| Crystal | Symmetry | System | observed | Functional | Remark | Result |
|---|---|---|---|---|---|---|
| Lu3Cu3Sb4 | I-43d, cubic | - | - | DFT-r2SCAN | - | mean atomic volume 21.1 Å3/atom |
| PbGeTe2 | R3m, rhombohedral | - | - | r2SCAN+rVV10 | - | calculated E_gap 0.93 eV |
| Li4Mg2Os2O9 | C2/m, monoclinic | - | - | DFT-r2SCAN | - | mass per unit volume 6.02 g/cm3; atomisation energy per atom 4.96 eV atom⁻¹ |
| Cs3ZnBr5 | I4/mcm, tetragonal | - | - | r2SCAN+rVV10 | - | mass per unit volume 4.23 g/cm3; energy relative to the most stable decomposition products -2 meV/atom; atomisation energy per atom 3.04 eV atom⁻¹ |
| CaIrSb | Pnma, orthorhombic | - | - | DFT-r2SCAN | - | mean atomic volume 21.6 Å3/atom |
| Ta2MoB2 | Cmmm | no spin | - | DFT-PBE | - | E_f -0.58 eV atom⁻¹ |
| Cu2ZnB2S5 | C2, monoclinic | - | - | DFT-HSE06 | - | calculated smallest direct gap 3.34 eV; mass per unit volume 4.08 g/cm3; energy relative to the most stable decomposition products 42 meV/atom |
| NaAgOs2O6 | P2/c, monoclinic | - | - | DFT-r2SCAN | - | maximum altermagnetic splitting ΔE_max 0.17 eV; average AM spin splitting 0.033 eV; E(lowest non-altermagnetic order) − E(lowest altermagnetic order) 96.8 meV per magnetic atom |
| W3MnB4 | Imm2, orthorhombic | - | - | DFT-PBEsol | - | mean atomic volume 9.8 Å3/atom |
| FeCo2P | I-4, tetragonal | - | - | DFT-PBE | - | E_f -0.38 eV atom⁻¹ |
| BaReO3 | P63/mmc | - | - | DFT-r2SCAN | - | mass per unit volume 8.90 g/cm3; energy relative to the most stable decomposition products 45 meV/atom; atomisation energy per atom 5.88 eV atom⁻¹ |
| YPtZn2 | Pnma, orthorhombic | - | - | DFT-r2SCAN | - | mass per unit volume 9.29 g/cm3; energy relative to the most stable decomposition products 60 meV/atom; atomisation energy per atom 3.94 eV atom⁻¹; electronic density of states at the Fermi level N(EF) 0.44 per eV per atom |
| Bi4Te3 | P-3m1 | - | Bi4Te3 (R-3m): volume 34.22 Å³/atom (diffraction) | r2SCAN+rVV10 | - | mean atomic volume 36.4 Å3/atom |
| CsV2O5 | P4/nmm, tetragonal | - | CsV2O5 (P21/c): volume 16.89 Å³/atom (diffraction) | r2SCAN+U | - | mean atomic volume 19.8 Å3/atom |
| Ti2NbAl | Fm-3m, cubic | - | - | DFT-PBE | - | calculated E_gap 0.00 eV |
| CaTiN2 | I-42d | - | - | HSEsol | - | calculated E_gap 3.80 eV |
| Co2Mn2TeSe3 | P-3m1, trigonal | - | - | r2SCAN+rVV10 | the magnetic order is undecided | magnetic moment per atom 1.25 Bohr magnetons per atom |
| KAlPCl7 | R3 | - | - | DFT-PBE | - | mean atomic volume 38.5 Å3/atom |
| NiFeS2 | Pccm, orthorhombic | - | - | r2SCAN+rVV10 | - | mass per unit volume 4.42 g/cm3; atomisation energy per atom 4.45 eV atom⁻¹; electronic density of states at the Fermi level N(EF) 0.86 per eV per atom |
| Nb2Mo2N3 | R-3m | no spin | - | DFT-r2SCAN | - | E_f -0.89 eV atom⁻¹ |
| Cs3TlF6 | I4/mmm, tetragonal | - | - | DFT-r2SCAN | - | magnetic moment per atom 0.00 Bohr magnetons per atom |
| Ba(ClO4)2 (barium perchlorate) | C2/m, monoclinic | - | - | DFT-r2SCAN | - | magnetic moment per atom 0.00 Bohr magnetons per atom |
| GaHfSe3 | P3m1, trigonal | - | - | DFT-HSE06 | - | calculated E_gap 0.97 eV |
| MgV2H7 | I4/mmm, tetragonal | spin-restricted | - | DFT-r2SCAN | - | calculated E_gap 0.00 eV |